Computed values

compound	space group	case	method	calculated energy gap [eV]	measured
Ga2Al2GeO8	Cm, no. 8	uniaxial [001] strain of +2%	HSE06@PBE	4.8	-
Bi2ScTiO6	I4/m, no. 87	-	DFT (PBE)	0.0	-
Al5GaAs4Sb2	P1	+2% biaxial strain in the (100) plane	DFT-LDA	0.7	-
Ta3Nb2Ru5	P4/mmm	-3% biaxial strain in the (110) plane, other dimensions held	DFT-LDA	0.0	-
ZrTi2CoSi4	Pmm2	-	DFT (PBEsol)	0.0	-
MgSnGe2N4	Cm, no. 8	-	HSE06@PBE	1.6	-
InGaN2	Pmc2_1, no. 26	uniaxial [010] strain of -0.75%	DFT (PBE)	0.6	In0.5Ga0.5N (alloy, wurtzite, P63mc): band gap 1.75 eV (film, 295 K, optical absorption)
Cs2Te	P63/mmc	-	GW (G0W0 from PBE)	3.2	Cs2Te (Pnma): band gap 3.2 eV (p-type)
c-BN	-	3 GPa	HSE06@PBE	5.9	BN (zincblende, F-43m) at ambient pressure: band gap 6.4 eV (300 K, indirect)
hexagonal CdTe	P6_3mc, no. 186	(0001) plane strained biaxially by +1.6%	DFT (PBE)	0.6	CdTe (P63mc): band gap 1.47 eV (film, UV-Vis absorption)
Cs4PdNiAs4	C2/m, no. 12	-	LAK	0.7	-
cubic GeSe	-	4.5 GPa	DFT (PBEsol)	0.0	GeSe (Pnma) at ambient pressure: band gap 1.2 eV (optical)
Ta2NbSbO10	Pm, no. 6	-	r2SCAN meta-GGA	1.7	-
LaYAl2O6	R32, no. 155	(0001) plane strained biaxially by +2.4%	PBE0@PBE	7.3	-
KMgSb	P4/nmm	-	DFT-LDA	1.3	-
Pt6PbSb	P4/mmm, no. 123	uniaxial [110] strain of +0.75%	RPBE	0.0	-